First-principles data

Q: What does hybrid DFT (HSE06) give for KNdCdCl6 (space group P-31c) (remark: 4f levels left out)?
A: The calculated min. direct gap is 5.74 eV.

Task: estimate the GW (G0W0 from r2SCAN) result for Ba4SrAu2O8 (space group I4/mmm).
Answer: calculated min. direct gap 3.23 eV, Z(VBM) 0.75, QP weight at the CBM 0.79, calculated SOC-corrected band gap 3.26 eV and calculated min. direct gap (incl. SOC) 3.26 eV

Q: What does GW (G0W0 from r2SCAN) give for AlSiCN (space group P3m1)?
A: The calculated min. direct gap is 5.83 eV, the Z(VBM) is 0.80 and the QP weight at the CBM is 0.84.

Task: estimate the hybrid DFT (HSE06) result for CaZnOSe (space group P6_3mc).
Answer: calculated min. direct gap 3.25 eV, calculated SOC-corrected band gap 3.11 eV and calculated min. direct gap (incl. SOC) 3.11 eV

Task: estimate the hybrid DFT (HSE06) result for Ti2Pt2SnSi (space group Pm).
Answer: calculated min. direct gap 1.46 eV, calculated SOC-corrected band gap 1.36 eV and calculated min. direct gap (incl. SOC) 1.38 eV

Task: estimate the hybrid DFT (HSE06) result for KAgO2 (space group Pmmm).
Answer: calculated min. direct gap 2.75 eV and calculated SOC-corrected band gap 2.27 eV

Q: What does hybrid DFT (HSE06) give for NaBa3OsO6 (space group R-3c)?
A: The calculated min. direct gap is 2.79 eV.

Q: What does hybrid DFT (HSE06) give for KEu2Si4O10F (space group P2_1/c)?
A: The calculated min. direct gap is 2.05 eV.

Task: estimate the hybrid DFT (HSE06) result for C11H14N2O5 (space group P2_1).
Answer: calculated min. direct gap 4.83 eV and calculated SOC-corrected band gap 4.75 eV

Measurements on AgInO2 (3-layer polytype, R-3m) find a smallest direct gap of 3.0 eV (powder, diffuse reflectance).
Q: What does GW (G0W0 from r2SCAN) give for 2H-AgInO2 (space group P6_3/mmc)?
A: The calculated min. direct gap is 2.70 eV, the Z(VBM) is 0.75, the QP weight at the CBM is 0.81 and the calculated min. direct gap (incl. SOC) is 2.67 eV.

Task: estimate the r2SCAN+rVV10 result for KYBeTe3 (space group Cmcm).
Answer: calculated min. direct gap 1.74 eV and calculated SOC-corrected band gap 1.38 eV

Q: What does hybrid DFT (HSE06) give for K6CuF12 (space group R-3)?
A: The calculated min. direct gap is 3.28 eV.

Q: What does hybrid DFT (HSE06) give for CrGeMoO6 (space group P4_2nm)?
A: The calculated min. direct gap is 2.38 eV.

Task: estimate the hybrid DFT (HSE06) result for SrNi3Ti4O12 (space group Im-3).
Answer: calculated min. direct gap 3.06 eV

Task: estimate the hybrid DFT (HSE06) result for TlMn2Cl5 (space group Cmcm).
Answer: calculated min. direct gap 5.00 eV and calculated SOC-corrected band gap 4.84 eV

Q: What does hybrid DFT (HSE06) give for C15H16O4 (space group P2_1)?
A: The calculated min. direct gap is 4.22 eV and the calculated SOC-corrected band gap is 4.22 eV.

Q: What does hybrid DFT (HSE06) give for Cr2SiO6 (space group Pnnm)?
A: The calculated min. direct gap is 0.74 eV.

Task: estimate the r2SCAN+rVV10 result for KSeH (space group P21/m).
Answer: calculated min. direct gap 3.26 eV

Experimentally, DyNbO4 (monoclinic fergusonite, C2/c) has a band gap of 4.93 eV (powder, UV-vis diffuse reflectance).
Task: estimate the hybrid DFT (HSE06) result for DyNbO4 (space group I41/a) (remark: 4f levels left out).
Answer: calculated min. direct gap 5.63 eV

Task: estimate the hybrid DFT (HSE06) result for NaMgTiCl6 (space group C2/c).
Answer: calculated min. direct gap 2.69 eV

Task: estimate the hybrid DFT (HSE06) result for SbAsSe3 (space group Pnma).
Answer: calculated min. direct gap 0.98 eV, calculated SOC-corrected band gap 0.89 eV and calculated min. direct gap (incl. SOC) 0.94 eV

Q: What does hybrid DFT (HSE06) give for Ta2Co2AlSb (space group I-42d)?
A: The calculated min. direct gap is 1.37 eV, the calculated SOC-corrected band gap is 1.31 eV and the calculated min. direct gap (incl. SOC) is 1.31 eV.

Task: estimate the hybrid DFT (HSE06) result for Eu2MgH6 (space group P-3m1).
Answer: calculated min. direct gap 2.16 eV

Q: What does r2SCAN+rVV10 give for C8H12Br4 (space group P2_1/c)?
A: The calculated min. direct gap is 4.96 eV.

Q: What does hybrid DFT (HSE06) give for K2UBr5 (space group Pnma)?
A: The calculated min. direct gap is 3.12 eV.

Q: What does hybrid DFT (HSE06) give for BaPdCl6 (space group C2/c)?
A: The calculated min. direct gap is 2.46 eV and the calculated SOC-corrected band gap is 2.33 eV.

Q: What does hybrid DFT (HSE06) give for CsTlVS3 (space group P-1)?
A: The calculated min. direct gap is 2.07 eV, the calculated SOC-corrected band gap is 1.89 eV and the calculated min. direct gap (incl. SOC) is 2.05 eV.

Q: What does hybrid DFT (HSE06) give for Pa2Br5 (space group P2_1/m)?
A: The calculated min. direct gap is 1.21 eV.

Q: What does hybrid DFT (HSE06) give for Ra2Cu2O3 (space group C2/m)?
A: The calculated min. direct gap is 3.41 eV, the calculated SOC-corrected band gap is 3.04 eV and the calculated min. direct gap (incl. SOC) is 3.40 eV.

Task: estimate the hybrid DFT (HSE06) result for Ga5P3Se2S (space group Pmm2).
Answer: calculated min. direct gap 2.42 eV and calculated SOC-corrected band gap 2.34 eV

Q: What does hybrid DFT (HSE06) give for HgAlIO6 (space group P-31c)?
A: The calculated min. direct gap is 2.65 eV, the calculated SOC-corrected band gap is 2.52 eV and the calculated min. direct gap (incl. SOC) is 2.59 eV.

Q: What does hybrid DFT (HSE06) give for Cs3Pb2CdCl9 (space group P-3m1)?
A: The calculated min. direct gap is 3.81 eV, the calculated SOC-corrected band gap is 3.06 eV and the calculated min. direct gap (incl. SOC) is 3.29 eV.